* Ag2PbSiTe4 in I-42m, no. 121, in the unit cell of Ag2CdSiTe4: DD-RSH-CAM calculated Eg (direct) 1.328 eV
* Ag2ZnSnS4 in I-4: HISS calculated Eg (direct) 2.300 eV
* rutile SnO2 in P42/mnm, +1.2% shear strain between [001] and [110]: MGGAC calculated Eg (direct) 2.395 eV [expt.: unstrained SnO2 (P42/mnm): band gap = 3.6 eV (300 K, optical)]
* KHg2AlS4 in I222, no. 23, P = 1.5 GPa: HSE06 calculated Eg (direct) 2.850 eV